Calculated properties

HSE06+D3(BJ) gives a 2D sheet of Se8V3W (#8) (1 layer) (remark: doubtful: it includes the strain energy of another functional's geometry) a ΔEf of -0.6 eV per atom.

SCAN gives cubic Li2S (remark: doubtful: it includes the strain energy of another functional's geometry) a ΔEf of -1.5 eV per atom. As measured, Li2S (Fm-3m) has a formation enthalpy of -441.4 kJ/mol (298 K).

PET-OMat-S (machine-learned potential) gives Al9Nb2Ta (#12) a ΔEf of -0.4 eV per atom.

SevenNet-0+D3(BJ) (machine-learned potential) predicts that Bi4La3LuO4S8 (#107) has a ΔEf of -1.9 eV per atom.